| compound | space group | system | method | result | measured |
|---|---|---|---|---|---|
| MgIn3SnP5 | P1 | - | DD-r²SCANH with spin-orbit coupling | computed band gap 1.85 eV | - |
| orthorhombic Ca2LuInTe4 | Cmmm, No. 65 | - | r2SCAN | net magnetic moment 0.00 μB per atom | - |
| YSb3Se6 | P21/c | - | r²SCANh | volume 30.0 Å³ per atom | - |
| orthorhombic ZrO2 | Pbcn, No. 60 | - | HSE06 | computed band gap 5.96 eV | ZrO2 (phase not stated): band gap = 5.7 eV (approximate) |
| orthorhombic Ga2Al3P3Se3 | Pmc2_1, No. 26 | (110)-oriented surface | r2SCAN | surface energy 0.60 J/m² | - |
| HfGeC6 | P63mc | - | r2SCAN | volume 18.4 Å³ per atom | - |
| WSb2O6 | P-1 | - | HSE06 | computed least direct gap 2.46 eV | WSb2O6 (P-1): band gap = 2.42 eV (nanostructure, UV-vis absorption edge of a suspension) |
| NaVTeO6 | Cc | temperature: 300 | Boltzmann equation in PET-MAD, on a structure that the potential relaxed and DFT didn't | mean lattice thermal conductivity at 300 K by the Boltzmann equation in a learned potential 2.02 W/(m K); mean lattice thermal conductivity with one isotope of each element at 300 K by the Boltzmann equation in a learned potential 2.02 W/(m K); mean width of the phonons, as a share of their frequency, at 300 K by the Boltzmann equation in a learned potential 2.86 %; share of the lattice thermal conductivity that is tunnelling between modes at 300 K by the Boltzmann equation in a learned potential 32.79 %; share of the heat-carrying phonons' scattering that is by four-phonon collisions at 300 K by the Boltzmann equation in a learned potential 12.4 %; free path beyond which half of the heat is carried at 300 K by the Boltzmann equation in a learned potential 11.0 nm | - |
| trigonal Mg2PbBi2 | P-3m1, No. 164 | temperature: 300 | r²SCAN+rVV10 | lattice thermal conductivity along c at 300 K by the Boltzmann equation in r2SCAN 0.81 W/(m K) | - |
| perovskite LaScO3 | - | - | r2SCAN | net magnetic moment 0.00 μB per atom | - |
| tetragonal (NH4)4NbW4O15 | P-4, No. 81 | - | r2SCAN | volume 7.7 Å³ per atom | - |
| tetragonal Y4Co3Ga16 | P4/mmm, No. 123 | - | r2SCAN | shear modulus 65 GPa; Young's modulus 160 GPa | - |